{"compound": "monoclinic GeHf₂N₄", "space_group": "Pm, No. 6", "method": "PET-OMat-S (machine-learned potential)", "formation energy per atom [eV atom⁻¹]": -1.03}
{"compound": "trigonal ordered Cd₀.₅Zn₀.₅Se", "space_group": "P3m1, No. 156", "system": "uniaxial [1-100] strain of -2%", "method": "PET-OMat-S (machine-learned potential)", "strain energy [meV per atom]": 1.638, "uniaxial stress (tension positive) [GPa]": -0.984}
{"compound": "W4S3Se5", "space_group": "P3m1", "method": "r²SCAN+rVV10", "calculated bandgap [eV]": 0.80}
{"compound": "orthorhombic ordered Hf₀.₅Ti₀.₅OS", "space_group": "Cmmm, No. 65", "system": "P = 16 GPa", "method": "DFT (PBEsol)", "volume [A^3/atom]": 13.8}
{"compound": "tetragonal ordered PbS₀.₂₅Se₀.₇₅", "space_group": "P4/mmm, No. 123", "system": "uniaxial [001] strain of -4.5%", "method": "DFT (PBE)", "volume [A^3/atom]": 28.1}
{"compound": "cubic ZnFe₂Se₄", "space_group": "Fd-3m, No. 227", "system": "treated as non-magnetic", "method": "DFT (PBE)", "unit cell dimension a [Å]": 10.18, "calculated density [g cm⁻³]": 6.212, "⟨d_NN⟩ [Å]": 2.415}
{"compound": "PbCl2-type calcium fluoride", "method": "vdW-DF", "calculated minimum vertical band gap [eV]": 7.622, "measured": "CaF2 (Fm-3m): smallest direct gap = 12.1 eV (far-UV reflectance)"}
{"compound": "rhombohedral YGaO₃", "space_group": "R32, No. 155", "method": "DFT (PBE)", "compression modulus [GPa]": 159}